Calculated properties

With r²SCAN+rVV10, we obtain for 4H-tin diselenide (P63mc) a formation energy of -0.44 eV/atom. Measurements on SnSe2 (P-3m1) find a formation enthalpy of -120 kJ/mol (298 K, thermochemical tables). Calculations on HfTi4B4C3 (P-3m1) with DFT (r2SCAN) yield a formation energy of -1.02 eV/atom. With r²SCAN+U, we obtain for LaLuV2O6 (Pmn21) a formation energy of -3.24 eV/atom. With hybrid DFT (HSE06), we obtain for Zn3Be2S5 (C2) a formation energy of -1.04 eV/atom.